Computed values

[DFT-r2SCAN] La2AuIn [P4/mmm] (remark: metallic, and in good metals electrons carry most of the heat): bulk over shear modulus = 2.88, longitudinal sound speed = 3.20 km/s, transverse sound speed = 1.56 km/s, mean sound speed = 1.75 km/s, Debye temperature = 170 K, minimum lattice thermal conductivity = 0.37 W/(m K)
[DFT-r2SCAN] AlIr2Ti [P4/mmm] (remark: metallic, and in good metals electrons carry most of the heat): bulk over shear modulus = 2.10, longitudinal sound speed = 5.49 km/s, transverse sound speed = 2.96 km/s, mean sound speed = 3.31 km/s, Debye temperature = 407 K, minimum lattice thermal conductivity = 1.1 W/(m K)
[r2SCAN+rVV10] Laves phase CsBi2 [Fd-3m] (remark: metallic, and in good metals electrons carry most of the heat): bulk over shear modulus = 2.71, longitudinal sound speed = 2.46 km/s, transverse sound speed = 1.22 km/s, mean sound speed = 1.37 km/s, Debye temperature = 122 K, minimum lattice thermal conductivity = 0.24 W/(m K) [expt.: Debye temperature = 123 K (single crystal, calorimetric, low-temperature specific heat)]
[r2SCAN+rVV10] α-(UO2)2(C2O4)(OH)2·2H2O: bulk over shear modulus = 1.86, longitudinal sound speed = 3.43 km/s, transverse sound speed = 1.92 km/s, mean sound speed = 2.14 km/s, Debye temperature = 283 K, minimum lattice thermal conductivity = 0.80 W/(m K)
[DFT-r2SCAN] CO5Y2 [Ama2]: bulk over shear modulus = 2.46, longitudinal sound speed = 6.80 km/s, transverse sound speed = 3.49 km/s, mean sound speed = 3.91 km/s, Debye temperature = 506 K, minimum lattice thermal conductivity = 1.5 W/(m K)
[DFT-r2SCAN] ZnAl2S4 [I-42m]: bulk over shear modulus = 1.70, longitudinal sound speed = 5.79 km/s, transverse sound speed = 3.33 km/s, mean sound speed = 3.69 km/s, Debye temperature = 401 K, minimum lattice thermal conductivity = 0.92 W/(m K)
[DFT-r2SCAN] CeIrSi [P2_13] (remark: metallic, and in good metals electrons carry most of the heat): bulk over shear modulus = 6.34, longitudinal sound speed = 3.82 km/s, transverse sound speed = 1.38 km/s, mean sound speed = 1.57 km/s, Debye temperature = 168 K, minimum lattice thermal conductivity = 0.48 W/(m K)
[r2SCAN+rVV10] HfS2 [R-3m]: bulk over shear modulus = 1.77, longitudinal sound speed = 3.35 km/s, transverse sound speed = 1.90 km/s, mean sound speed = 2.11 km/s, Debye temperature = 222 K, minimum lattice thermal conductivity = 0.49 W/(m K)